Calculated properties

1. PdAgC2 (P6_3/mmc, No. 194): r2SCAN+rVV10 volume per atom 12.5 Å³/atom
2. La2PdZnAs2O2 (P-4m2, No. 115), +1.6% (110) biaxial strain: r²SCAN volume per atom 19.1 Å³/atom
3. rock-salt CdSe, +2% (001) biaxial strain: PBEsol volume per atom 22.9 Å³/atom [expt.: unstrained CdSe (P63mc): volume = 28.05 Å³/atom (diffraction)]
4. Y3PdAg2 (P-3m1): LDA volume per atom 21.5 Å³/atom
5. ordered HgSe0.5Te0.5 (P3m1, No. 156): MACE-MPA-0 (machine-learned potential) volume per atom 34.1 Å³/atom
6. Ba2AuCuAl6 (R-3m, No. 166): r²SCAN volume per atom 23.4 Å³/atom
7. BiAlO3 (P4mm), at 5 GPa: r2SCAN+SOC volume per atom 10.7 Å³/atom
8. LaAuO2 (R-3m, No. 166): vdW-DF-C09 volume per atom 19.2 Å³/atom
9. LiVSe3 (Cm): HSE06 volume per atom 26.1 Å³/atom
10. beta-Ta2N: PET-MAD-S 1.6 (machine-learned potential) volume per atom 13.3 Å³/atom
11. Sc2SnTe (R3m, No. 160): LDA volume per atom 24.0 Å³/atom
12. Ga3AsN2 (Cmc2_1, No. 36): HSE06 volume per atom 14.4 Å³/atom
13. Ba2LuSbO6 (Fm-3m, No. 225): LDA volume per atom 14.1 Å³/atom
14. YSc2InN4 (P-42m, No. 111): PBEsol volume per atom 15.3 Å³/atom
15. TiAlGe (P-62m, No. 189): rSCAN volume per atom 15.8 Å³/atom
16. Ag3AuTe2 (R32, No. 155): PBEsol volume per atom 24.1 Å³/atom [expt.: Ag3AuTe2 (I4132): volume = 23.37 Å³/atom (diffraction)]